Calculated properties

Crystal & Space group & Method & Mean atomic volume [Å^3/atom] & measured \\
\hline
NaSc3Se4 & R-3m & r²SCAN & 21.6 & - \\
rhombohedral V$_3$W$_5$ & #166 & r²SCAN & 14.9 & - \\
tetragonal ordered Hf$_{0.2}$Zr$_{0.8}$C & #87 & r²SCAN & 13.0 & - \\
cubic Y$_3$HfN$_4$ & #221 & r²SCAN & 13.7 & - \\
orthorhombic Sr$_3$Cu$_2$Sn$_7$ & #65 & r²SCAN & 26.6 & - \\
AgPO4 & C2/c & r2SCAN+rVV10 & 13.2 & - \\
rock-salt InN & - & r²SCAN & 12.6 & InN (P63mc): volume = 15.39 Å³/atom (diffraction) \\
tetragonal Ti$_4$WC$_5$ & #87 & r²SCAN & 10.1 & - \\